DFT results

PBEsol gives CdHg3S4 (space group R3m) (at 0.5 GPa) (remark: without LO-TO splitting) a highest optical phonon frequency at Γ of 292 cm-1.
MACE-MPA-0 (machine-learned potential) predicts that HfTaIn₄ (space group P4/mmm) (remark: without LO-TO splitting) has a highest optical phonon frequency at Γ of 170 cm-1.
r²SCAN+rVV10 predicts that Hf₂ReS₃Te₃ (space group P3m1) (remark: without LO-TO splitting) has a highest optical phonon frequency at Γ of 326 cm-1.
r2SCAN gives InSbO₂ (space group R3̄m) (remark: without LO-TO splitting) a highest optical phonon frequency at Γ of 526 cm-1.
HSE06 predicts that Mg₂GeSe₄ (space group I4̄2m) (remark: without LO-TO splitting) has a highest optical phonon frequency at Γ of 296 cm-1.
r2SCAN predicts that Al₄P₃As (space group R3m) (-0.5% (0001) biaxial strain) (remark: without LO-TO splitting) has a highest optical phonon frequency at Γ of 469 cm-1.
MACE-MPA-0 (machine-learned potential) predicts that ZrRhCuSn (space group F4̄3m) (remark: without LO-TO splitting) has a highest optical phonon frequency at Γ of 180 cm-1.
PBEsol predicts that Mg3HgSe2Te2 (space group P3m1) (on the lattice of Cd3HgSe2Te2) (remark: without LO-TO splitting) has a highest optical phonon frequency at Γ of 282 cm-1.
r²SCAN+D3(BJ) predicts that HRhS₂ (space group Pmn2₁) (remark: without LO-TO splitting) has a highest optical phonon frequency at Γ of 2609 cm-1.
PBEsol predicts that NaAl₂S₃I (space group Cm) (-1.5% (001) biaxial strain) (remark: without LO-TO splitting) has a highest optical phonon frequency at Γ of 487 cm-1.
r2SCAN gives V2AlC MAX phase (space group P63/mmc) (remark: without LO-TO splitting) a highest optical phonon frequency at Γ of 701 cm-1.
HSE06 predicts that MoCu₂ (space group P6/mmm) (remark: without LO-TO splitting) has a highest optical phonon frequency at Γ of 255 cm-1.
GFN1-xTB (tight binding) gives Zr₃S₂Se₄ (space group R3) (at 0.5 GPa) (remark: doubtful: it relaxed to a cell whose proportions differ from the given one's by over 8%; without LO-TO splitting) a highest optical phonon frequency at Γ of 262 cm-1.
HISS gives Zr2GaSb3 (space group P-4m2) (remark: without LO-TO splitting) a highest optical phonon frequency at Γ of 210 cm-1.
r2SCAN predicts that HfCoNiSi₃ (space group R3m) (at 6 GPa) (remark: without LO-TO splitting) has a highest optical phonon frequency at Γ of 367 cm-1.
PET-MAD-S 1.6+D3(BJ) (machine-learned potential) gives hafnium(IV) sulfide (space group Pnma) (remark: without LO-TO splitting) a highest optical phonon frequency at Γ of 388 cm-1. In experiments on HfS2 (P-3m1), the highest zone-centre phonon is 336 cm⁻¹ (single crystal, Raman scattering).